{"formula": "Ga2Al2BAs5", "sg": "R3m", "xc": "PET-OMat-S+D3(BJ) (machine-learned potential)", "mean atomic volume [A^3/atom]": 21}
{"formula": "Rh2WMg", "sg": "#123", "xc": "WC", "θ_D from elastic constants [K]": 398.0}
{"formula": "AuV4C2P", "sg": "#187", "xc": "r2SCAN", "ρ_ph(300 K) in the ab plane [micro-ohm cm]": 48.78, "c-axis ρ_e-ph at 300 K [micro-ohm cm]": 44.55, "dimensionless electron–phonon coupling λ_el-ph": 0.578, "electronic mean free path ℓ at 300 K [nm]": 2.983}
{"formula": "Ba3Sb2", "sg": "#164", "xc": "r2SCAN", "calculated band-gap energy [eV]": 0.5}
{"formula": "Ga6P3SbAs2", "sg": "#8", "xc": "PBEsol+D3(BJ)", "calculated band-gap energy [eV]": 0.2}
{"formula": "CuAu-ordered Ga0.5Al0.5N", "case": "at 4 GPa", "xc": "HSE06@PBE", "calculated band-gap energy [eV]": 4.4}
{"formula": "HfY2As3", "sg": "#164", "case": "same cell size and shape as Y2HfP3", "xc": "r2SCAN", "ρ_ph(300 K) in the ab plane [micro-ohm cm]": 17.20, "c-axis ρ_e-ph at 300 K [micro-ohm cm]": 29.38, "dimensionless electron–phonon coupling λ_el-ph": 0.235, "electronic mean free path ℓ at 300 K [nm]": 11.65}
{"formula": "3R-MoSe2", "sg": "R3m", "case": "-0.75% uniaxial strain along [11-20]", "xc": "r2SCAN+D3(BJ)", "remark": "without LO-TO splitting", "highest optical phonon frequency at Γ [1/cm]": 355, "lab value": "MoSe2 (monolayer, P63/mmc): highest zone-centre phonon = 355.1 cm⁻¹ (monolayer, 4 K, near-resonant Raman)"}